First-principles data

We ran HSE06 on a neutral At self-interstitial in Tl3OAt [P6_3/mmc] (30-atom simulation cell) and found that its theoretical widest gap in the density of states around EF is 0.847 eV, its theoretical energy of the lowest unoccupied state relative to the highest occupied state is 0.572 eV, its total magnetic moment per cell is 1 μ_B and its largest on-site spin moment is 0.340 μ_B.
When a substitutional Mo impurity at the vanadium site in VSc3O7 [C222_1] (substitution level 1/4) is calculated with HSE06, the theoretical widest gap in the density of states around EF is 1.391 eV, the theoretical energy of the lowest unoccupied state relative to the highest occupied state is 1.352 eV, the total magnetic moment per cell is 1 μ_B and the largest on-site spin moment is 0.724 μ_B.
When Se substituting for S in LaSF [Pnma] (25% Se) is calculated with DD-r²SCANH, the theoretical widest gap in the density of states around EF is 4.540 eV and the theoretical energy of the lowest unoccupied state relative to the highest occupied state is 4.540 eV. Experimentally, undoped LaSF (P4/nmm) has a band gap of 2.71 eV (powder, diffuse reflectance).
We ran PBEsol on a substitutional Ti impurity at the Lu site (site 3 of 4) in Lu4Sr3O9 [R3] (substitution level 1/8) and found that its theoretical widest gap in the density of states around EF is 3.164 eV and its theoretical energy of the lowest unoccupied state relative to the highest occupied state is 0.172 eV.